DFT results

As measured, C16H28N2O2Zn (C2) has a volume of 8.84 Å³/atom (110 K, diffraction). When C16H28N2O2Zn (C2, no. 5) is calculated with rVV10, the average volume per atom is 8.5 Å3/atom.

We ran GFN1-xTB (tight binding) on Ti5C4N (Immm, no. 71) (under biaxial strain of +0.75% in the (010) plane) and found that its average volume per atom is 9.8 Å3/atom.

We ran MACE-MPA-0 (machine-learned potential) on Ru3TiBa4O12 (R-3m, no. 166) (under 5 GPa pressure) and found that its average volume per atom is 13.5 Å3/atom.

When SrTe3 (P-421m, no. 113) (under 0.5 GPa pressure) is calculated with SevenNet-0 (machine-learned potential) (remark: doubtful), the average volume per atom is 33.1 Å3/atom.